Computed values

Ag₃F₇Si [Cm, monoclinic], Au atom occupying an Ag lattice site (AuAg) (3-fold site), 1/9 substitution by DD-RSH-CAM => theoretical largest Eg near the Fermi energy 5.060 eV, theoretical energy separation between the highest filled and lowest empty states 5.060 eV
Ruddlesden–Popper K₂O₇SrTa₂, S atom occupying an O lattice site (SO) (site 1 of 3), 1/14 substitution by DD-RSH-CAM => theoretical largest Eg near the Fermi energy 3.992 eV, theoretical energy separation between the highest filled and lowest empty states 3.992 eV [measured: undoped K2O7SrTa2 (I4/mmm): band gap = 3.8 eV (powder, diffuse reflectance)]
CsLiI2 [P4/nmm] by r2SCAN => theoretical largest Eg near the Fermi energy 4.263 eV, theoretical energy separation between the highest filled and lowest empty states 4.263 eV
Cu2SnS3 [Cc], I substituting for S (site 3 of 3), 1 in 18 by HSE06 (remark: doubtful: a hybrid seldom loses a moment, so this one has probably kept a false state from its start) => theoretical largest Eg near the Fermi energy 0.512 eV, theoretical energy separation between the highest filled and lowest empty states 0.000 eV, net spin magnetization integrated over the cell 0.000 μB, maximum atom-resolved spin moment 0.000 μB
indium gallium aluminum arsenide InGa₂AlAs₄ [I4̄2m, tetragonal], Sb atom occupying an As lattice site (SbAs), 1/16 substitution by HSE06 => theoretical largest Eg near the Fermi energy 1.177 eV, theoretical energy separation between the highest filled and lowest empty states 1.177 eV
Al₂In₄P₅Sb [P1, triclinic], Sn atom occupying a P lattice site (SnP) (site 4 of 5), 1/10 substitution by DD-r²SCANH (remark: doubtful: a missing or small moment may come from starting with too little spin, or none) => theoretical largest Eg near the Fermi energy 0.713 eV, net spin magnetization integrated over the cell 0.000 μB, maximum atom-resolved spin moment 0.000 μB
SeTeZn₂ [R3m, rhombohedral], neutral Te vacancy (VTe) (site 1 of 4), 48 atoms per supercell by vdW-DF3-opt1 => theoretical largest Eg near the Fermi energy 0.438 eV, theoretical energy separation between the highest filled and lowest empty states 0.438 eV [measured: undoped ZnSe0.5Te0.5 (alloy, F-43m): band gap = 2.3 eV]
magnesium hafnium tin oxide Mg₄HfSnO₈ [F4̄3m, cubic], neutral O vacancy (VO) (next to 3 Mg and 1 Sn), 28 atoms per supercell by LDA => theoretical largest Eg near the Fermi energy 1.734 eV, theoretical energy separation between the highest filled and lowest empty states 1.734 eV